Computed values

Task: estimate the HSE06 hybrid DFT result for orthorhombic CsRb₃F₈ in Immm.
Answer: energy of formation -1.49 eV/atom

Task: estimate the DFT-LDA result for orthorhombic AgSbS(100) in Pnma (film 12.3 angstroms in thickness) (remark: doubtful: it includes the strain energy of another functional's geometry).
Answer: surface energy 0.41 J/m2

Q: What does r2SCAN meta-GGA give for perovskite CaSnO₃?
A: The volume is 12.4 Å³/atom.
In experiments on it, the volume is 12.42 Å³/atom (diffraction).

Q: What does HSE06 hybrid DFT give for the (100) surface of SrCa2Pd2 in P4/mbm (15.8 Å film)?
A: The work function is 2.90 eV.

Q: What does HSE06 hybrid DFT give for neutral V_{W} (10-fold site) in orthorhombic W₂B₃ in Imm2 (supercell of 25 atoms, under boron-rich conditions) (remark: doubtful: it includes the strain energy of another functional's geometry)?
A: The defect formation energy is 1.59 eV.

Q: What does DFT (PBEsol) give for orthorhombic GdRu₂B₂ in Fddd?
A: The lattice constant a is 6.547 Å, the lattice constant b is 8.886 Å, the lattice constant c is 9.723 Å, the density is 8.948 g/cm³, the mean distance to the nearest neighbour is 2.191 Å and the shortest distance between two atoms is 2.044 Å.

Task: estimate the MACE-MPA-0 (machine-learned potential) result for orthorhombic HfZr₂TiN₂ in Amm2 (remark: without LO-TO splitting).
Answer: top optical phonon 501 cm-1

Q: What does DFT (PBEsol) give for cubic Fr₂NaAlCl₆(110) in Fm-3m (film 7.3 angstroms in thickness)?
A: The electron affinity is 2.62 eV.

Task: estimate the DFT (PBEsol) result for Ga substituting for In in BaCu2In in R-3m (1 in 8).
Answer: density of states within about 0.4 eV of the Fermi level 0.543 states/eV per atom

Q: What does HSE06 hybrid DFT give for TiRuO3 in P21/m?
A: The calculated band gap is 1.96 eV.

Task: estimate the PET-MAD-S 1.6+D3(BJ) (machine-learned potential) result for monoclinic HfSn₃S₅Se₃ in Pm.
Answer: energy of formation -0.82 eV/atom

Task: estimate the HSE06 hybrid DFT result for Au_{Zn} in monoclinic BaZnSn₂ in C2/c (1/8 substitution).
Answer: density of states within about 0.4 eV of the Fermi level 0.254 states/eV per atom

Q: What does vdW-DF-C09 give for a film, in (001) orientation, of Fe₂Co (slab thickness ca. 12 Å, Miller indices {110} in the underlying cubic lattice, Mn substitution at the outermost Fe positions)?
A: The net moment is 2.08 μB/atom.

Task: estimate the MACE-MPA-0 (machine-learned potential) result for tetragonal Ba₄CuAgAu₈Sb₆ in I-42m.
Answer: energy of formation -0.57 eV/atom

Q: What does HISS give for orthorhombic LaPdGe₂(001) in Cmcm (film 4.4 angstroms in thickness)?
A: The work function is 4.14 eV.

Q: What does r2SCAN meta-GGA give for neutral V_{Y} (next to 3 Si and 3 Te) in rhombohedral Y₈Si₃Te₄Se in R-3m (32-atom supercell, referenced to the pure elements)?
A: The defect formation energy is 4.44 eV.